Simulation summary

When MgZnO$_{2}$ (space group P3m1) (uniaxially strained by +4.5% along [0001]) is calculated with r²SCAN, the mean transverse strain is -1.306 %.
When RhPt$_{2}$Sn$_{2}$ (space group P$\bar{3}$m1) is calculated with HSE06, the lowest optical phonon at the zone centre (negative if imaginary) is 48.16 cm⁻¹.
We ran HSE06 on Ca$_{2}$SnGeP$_{4}$ (space group I$\bar{4}$) and found that its lowest optical phonon at the zone centre (negative if imaginary) is 67.19 cm⁻¹.
We ran r²SCAN on Rh$_{3}$PtGa$_{2}$ (space group P2/m) ((001) plane strained biaxially by +3%, remaining dimensions unchanged) and found that its density of states within about 0.2 eV of the Fermi level is 0.729 states/eV per atom, its energy relative to the unstrained cell is 35.64 meV/atom and its mean in-plane stress, positive in tension is 12.41 GPa.
We ran HSE06 on SrIrGe$_{2}$ (space group R$\bar{3}$m) and found that its density of states within about 0.2 eV of the Fermi level is 0.459 states/eV per atom and its mean Fermi velocity is 4.911 10⁵ m/s.
We ran CHGNet 0.3.0 (machine-learned potential) on PbHfO$_{3}$ (space group C2/m) and found that its volume is 15.6 Å³ per atom. As measured, PbHfO3 (Pbam) has a volume of 14.10 Å³/atom (100 K, diffraction).
We ran LDA on Rb$_{2}$Cd$_{2}$H$_{4}$ClF (space group I4/mmm) and found that its formation energy is -0.80 eV per atom.
When NiCo$_{2}$Cd$_{3}$ (space group P4/mmm) (with the lattice vectors of NiCo$_{2}$Al$_{3}$) is calculated with HSE06, the density of states within about 0.2 eV of the Fermi level is 0.354 states/eV per atom, the spin polarisation near the Fermi level is -22.30 % and the largest spin moment on one atom is 1.455 μB.